Simulation summary

Task: estimate the GGA-PBEsol result for L12 PtFe3 (No. 221) (uniaxial strain ε = +1% along [001]).
Answer: density of states within about 0.2 eV of the Fermi level 1.149 states/eV per atom, spin polarisation near the Fermi level -37.38 %, largest spin moment on one atom 2.537 μB, energy relative to the unstrained cell 0.345 meV/atom and uniaxial stress, positive in tension 0.771 GPa
Measurements on unstrained PtFe3 (Pm-3m) find an ordered moment of 2.7 μB (for Fe).

Q: What does PBE+D3(BJ) give for ReTaSe4 (No. 187)?
A: The density of states within about 0.2 eV of the Fermi level is 0.761 states/eV per atom.